DFT results

## fcc Ca (Fm-3m), +1% biaxial strain in the (111) plane
r2SCAN results
cell volume per atom: 44 Å³ per atom
experiment: unstrained Ca (Fm-3m): volume = 43.93 Å³/atom (298 K, diffraction)

## Ti2Ag intermetallic (I4/mmm), (001) biaxial strain, ε = -1.5%
PET-OMAD-S (machine-learned potential) results
cell volume per atom: 16 Å³ per atom

## TaNbCN (P3m1)
MACE-MPA-0 (machine-learned potential) results
remark: without LO-TO splitting
highest-frequency Γ mode without LO–TO splitting: 464 1/cm

## Ga2BP3 (P3m1)
PBEsol results
average electron effective mass: 0.36 m_0

## TiCuAl2 intermetallic (P4/mmm)
PBEsol results
DOS near EF (about ±0.2 eV): 0.547 states/eV per atom
Fermi-surface average of vF: 3.778 10⁵ m/s
G_VRH: 72.75 GPa
VRH-averaged elastic modulus E: 183.2 GPa
C11: 204.0 GPa
C12: 78.44 GPa

## Pt3In intermetallic (Pm-3m), lattice fixed to that of Ag3In
PBEsol results
C44: 49.85 GPa
polycrystalline Poisson's ratio ν (Hill average): 0.340
longitudinal sound velocity vl (polycrystalline): 3.291 km s⁻¹
transverse sound velocity vt of the polycrystalline aggregate: 1.620 km s⁻¹
elastic Debye temperature θD: 207.7 K
experiment: unstrained Pt3In (Cu3Au type, Pm-3m): Debye temperature = 272 K (calorimetric, extrapolated to 0 K)

## YLi2B2C (I4/mmm)
r2SCAN results
DOS near EF (about ±0.2 eV): 0.301 states/eV per atom
direction-averaged ωp: 3.956 eV
intraband plasma frequency ωp (E ∥ ab): 4.435 eV
c-axis Drude plasma frequency: 2.757 eV
orientation-averaged ρλ product: 16.88 10⁻¹⁶ Ω m²
ρ0λ within the basal plane: 13.61 10⁻¹⁶ Ω m²

## BaAu5 (P6/mmm)
PBEsol results
ρ × λ parallel to the c axis: 9.416 10⁻¹⁶ Ω m²